Calculated properties

We ran HSE on ordered TiFeRhIn₀.₅Al₀.₅ (space group P4̄m2, #115) (remark: without LO-TO splitting) and found that its highest Γ-point phonon frequency is 379 cm^-1.
We ran MACE-MPA-0 (machine-learned potential) on Pt₅InGe (space group P4/mmm, #123) (-0.75% (001) biaxial strain) and found that its E_strained − E_unstrained is 1.331 meV per atom and its mean in-plane normal stress in the tension-positive convention is -1.725 GPa.
In the lab, KLaS2 (R-3m) shows a volume of 28.79 Å³/atom (300 K, diffraction). When KLaS₂ (potassium lanthanum sulfide) (space group R3̄m, #166) is calculated with r²SCAN, the V/N is 29.2 A^3/atom.
When tetragonal perovskite strontium stannate ([110] axis strained uniaxially by -3.6%) is calculated with rMS-RPBEl, the strong optical absorption onset E_onset at 10 μm⁻¹ is 3.951 eV, the optical reflectivity at a wavelength of 589 nm is 12.27 %, the refractive index at 589 nm is 2.078, the optical extinction coefficient at a wavelength of 589 nm is 0.000, the refractive index at 193 nm is 2.421 and the optical extinction coefficient at a wavelength of 193 nm is 0.407.